{"formula": "ScCu2GaO4", "sg": "P-3m1, no. 164", "case": "(0001) in-plane biaxial strain of +3%, no out-of-plane cell relaxation", "xc": "r2SCAN", "energy relative to the unstrained cell [meV/atom]": 19.35, "mean in-plane stress, positive in tension [GPa]": 8.212}
{"formula": "HfSi3O8", "sg": "C2", "case": "-1.6% uniaxial strain along [001]", "xc": "PBE", "volume [Å³/atom]": 18.1}
{"formula": "Sc5InN6", "sg": "C2/m", "xc": "PBEsol", "theoretical smallest direct gap [eV]": 0.911}
{"formula": "Bi4AsTe4I", "sg": "C2/m, no. 12", "case": "(100) biaxial strain, ε = +1%", "xc": "PBE+D3(BJ)", "longest distance from I to its first shell of neighbours [Å]": 3.327, "strain normal to the (100) plane [%]": -1.181}
{"formula": "NiPdGeSi", "sg": "Pm", "xc": "LDA", "volume [Å³/atom]": 13.5}
{"formula": "BaSr2Sn3O6", "sg": "C2, no. 5", "case": "(001) biaxial strain, ε = -1.2%", "xc": "HSE03", "theoretical smallest direct gap [eV]": 0.556}
{"formula": "baddeleyite-type titanium dioxide", "sg": "P21/c, no. 14", "case": "P = 16 GPa", "experiment": "TiO2 (P21/c) at ambient pressure: volume 8.68 Å³/atom (diffraction)", "xc": "PBEsol", "volume [Å³/atom]": 8.8}
{"formula": "Ga2NI", "sg": "P-6m2, no. 187", "xc": "LDA", "energy of formation [eV/atom]": -0.15}